First-principles data

We ran HSE06+D3 on rutile SnO2 in P42/mnm and found that its Debye temperature is 557 K. Experimentally, it has a Debye temperature of 555 K (single crystal, from elastic constants, from ultrasonic elastic constants).
When spinel CuRh2S4 in Fd-3m is calculated with HSE, the Debye temperature is 288 K.
We ran r2SCANh on hcp Zr and found that its Debye temperature is 318 K. In experiments on Zr (P63/mmc), the Debye temperature is 291 K (compiled low-temperature limit).
We ran PBE0 on full-Heusler Ni2ZrSn and found that its Debye temperature is 344 K. In experiments on it, the Debye temperature is 318 K (Heusler).
We ran HSEsol on hcp Cd in P63/mmc and found that its Debye temperature is 224 K. Measurements on it find a Debye temperature of 209 K (calorimetric, low-temperature limit).
When ThCr2Si2-type BaPd2As2 is calculated with HSE06+D3, the Debye temperature is 295 K. As measured, BaPd2As2 (ThCr2Si2-type tetragonal, I4/mmm) has a Debye temperature of 144 K (single crystal, calorimetric, specific heat).
We ran HSE06+D3 on haydeeite (Cu3Mg(OH)6Cl2) and found that its Debye temperature is 450 K.
We ran r2SCANh on cubic LuH2 and found that its Debye temperature is 406 K. In experiments on it, the Debye temperature is 361 K.